Simulation summary

With PET-OMat-S (machine-learned potential), we obtain for the (10-11) rhombohedral Rh2 Sn4 Zn1 surface (space group R-3m, no. 166) (11.1 Å thick film) a surface energy of 0.69 J/m².
Calculations on Mn substituting for Ru in RuSn2 (space group I4/mcm) (1 in 8) with r2SCAN+rVV10 yield a density of states within about 0.4 eV of the Fermi level of 0.535 states/eV per atom, a spin polarisation near the Fermi level of -10.57 %, a net spin moment of the cell of 4.51 μB and a largest spin moment on one atom of 3.931 μB.
With r2SCAN+rVV10, we obtain for the (100) surface of Sr3Au2In7 (space group C2/m) (15.0 Å film) a surface energy of 0.77 J/m².
Calculations on orthorhombic Co2 Ru1 (space group Immm, no. 71) with PBEsol+DMFT yield a largest lasting moment of a d shell in the paramagnet of 0.325 μB, a largest instantaneous moment of a d shell of 1.559 μB and a mass enhancement of the quasiparticles of 1.567.
With r2SCAN+SOC, we obtain for a lead substitutional on strontium (Pb_Sr) in tetragonal Ag2 Ba1 F2 Sr1 Te2 (space group P4mm, no. 99) (sublattice concentration 1/4) (remark: doubtful: it includes the strain energy of another functional's geometry) a substitution energy of 4.27 eV.
Calculations on orthorhombic Ge2 Ti3 Zr1 (space group Fmm2, no. 42) with r2SCAN yield a mean distance from Ti to its 15 nearest neighbours of 3.085 Å.
Calculations on KAg2SbSe4 (space group I-42m) with CAM-B3LYP (remark: doubtful) yield a calculated widest gap near the Fermi level of 3.310 eV.
With r2SCAN, we obtain for monoclinic Au2 Rh1 Sr8 (space group C2/m, no. 12) a density of states within about 0.4 eV of the Fermi level of 0.665 states/eV per atom.
With MACE-MPA-0 (machine-learned potential), we obtain for a neutral antimony antisite on the bismuth site (Sb_Bi) in monoclinic Ba1 Bi1 Sb1 Zn1 (space group C2/m, no. 12) (32-atom supercell, referenced to the pure elements) a formation energy of -0.03 eV.
Calculations on the (1 1 0) cubic Co1 Ir1 Si1 Ti1 surface (space group F-43m, no. 216) (8.3 Å thick film) with PBEsol (remark: not the ground state) yield a work function of 4.48 eV.
With r2SCAN+SOC, we obtain for Mo substituting for Ti (next to 8 Al and 4 Ti) in Ti3InAl2 (space group P4/mmm) (1 in 12) a density of states within about 0.4 eV of the Fermi level of 0.716 states/eV per atom.
Calculations on the (1 0 0) tetragonal As2 Ga1 Pd7 surface (space group I4/mmm, no. 139) (7.9 Å thick film) with WC yield a density of states within about 0.2 eV of the Fermi level of 0.421 states/eV per atom.
Calculations on tetragonal Al1 Ga1 Se4 Te1 (space group I-4, no. 82) with r2SCAN+D3(BJ) yield a formation energy of -0.62 eV per atom.
With AM05, we obtain for the (1 0 0) tetragonal Co2 Ga1 Zn2 surface (space group P4/mbm, no. 127) (5.9 Å thick film) (remark: doubtful: it includes the strain energy of another functional's geometry) a surface energy of 2.27 J/m².
Calculations on monoclinic Cu1 Fe1 Zr3 (space group C2/m, no. 12) with LDA yield a density of states within about 0.2 eV of the Fermi level of 1.006 states/eV per atom.
With PBEsol, we obtain for D03 V3Al a volume of 13.5 Å³ per atom.
With HSE12s, we obtain for monoclinic Be1 Ru4 Sn7 (space group Cm, no. 8) (two dopants in close proximity) (remark: doubtful: it includes the strain energy of another functional's geometry) an interaction energy of the pair (negative for attraction) of -0.372 eV.
Calculations on Ba2HfO4 (space group I4/mmm) with r2SCAN yield a lattice constant a of 4.166 Å, a lattice constant c of 13.48 Å, a density of 7.339 g/cm³, a mean distance to the nearest neighbour of 2.250 Å and a shortest distance between two atoms of 2.083 Å.
Calculations on a selenium substitutional on oxygen (Se_O) (site 2 of 3) in monoclinic barium tungstate (BaWO4) (space group P21/m, no. 11) (sublattice concentration 1/16) with r2SCAN yield a lattice constant a of 4.546 Å, a lattice constant b of 5.614 Å, a lattice constant c of 7.765 Å, a mean distance from the doped site to its nearest neighbour of 2.393 Å and a change in volume per atom of 6.595 %.
With r2SCAN, we obtain for ilmenite nickel titanate (space group R-3, no. 148) a net magnetic moment of 0.40 μB per atom. In the lab, it shows a saturation moment per atom of 0.446 μB (in a saturating field, 1.5 K, pulsed-field magnetisation).
With HSE06, we obtain for tetragonal Cu1 Fe1 O1 (space group P4/nmm, no. 129) (remark: not the ground state; doubtful: it includes the strain energy of another functional's geometry) a formation energy of -0.62 eV per atom.
With SOGGA11, we obtain for USbBi (space group P4/nmm) a density of states within about 0.4 eV of the Fermi level of 2.199 states/eV per atom and a largest spin moment on one atom of 1.946 μB.
Calculations on omega-tungsten diboride with MS2 yield a density of states within about 0.4 eV of the Fermi level of 0.268 states/eV per atom.
Calculations on the (1 1 0) tetragonal Al3 Au4 surface (space group I4/mmm, no. 139) (12.2 Å thick film) with optB86b-vdW (remark: doubtful) yield a density of states within about 0.2 eV of the Fermi level of 0.313 states/eV per atom.
With HSE06, we obtain for a neutral Ga vacancy (site 5 of 6) in InGa6P2As5 (space group Imm2) (28-atom cell, from the pure elements) (remark: doubtful: it includes the strain energy of another functional's geometry) a formation energy of 4.66 eV.
Calculations on the (1 1 0) tetragonal Ag1 Sr2 Zn1 surface (space group P4/mmm, no. 123) (5.4 Å thick film) with r2SCAN+SOC yield a surface energy of 0.54 J/m².
With HSE06, we obtain for the (10-10) trigonal Co1 Mo2 Ni2 Si4 surface (space group P-3m1, no. 164) (13.0 Å thick film) a calculated band gap of 0.00 eV.
With PET-OMAD-S (machine-learned potential), we obtain for a titanium substitutional on hafnium (Ti_Hf) in cubic Hf1 Sb1 (space group P213, no. 198) (sublattice concentration 1/16) a substitution energy of 0.19 eV.
Calculations on a neutral Ga vacancy in AgGaAl5 (space group P4/mmm) (28-atom cell, from the pure elements) with SevenNet-l3i5 (machine-learned potential) yield a formation energy of 0.50 eV.
With r2SCAN, we obtain for a magnesium substitutional on tantalum (Mg_Ta) in rhombohedral Ba2 La1 O6 Ta1 (space group R-3, no. 148) (sublattice concentration 1/4) a substitution energy of 9.72 eV.
With r2SCAN+SOC, we obtain for a cadmium substitutional on gold (Cd_Au) in cubic Au1 Cu4 La1 (space group F-43m, no. 216) (sublattice concentration 1/4) a density of states within about 0.4 eV of the Fermi level of 0.424 states/eV per atom.
Calculations on tetragonal Co1 Ge2 Ir1 La1 (space group I-4m2, no. 119) with r2SCAN+rVV10 yield a formation energy of -0.69 eV per atom.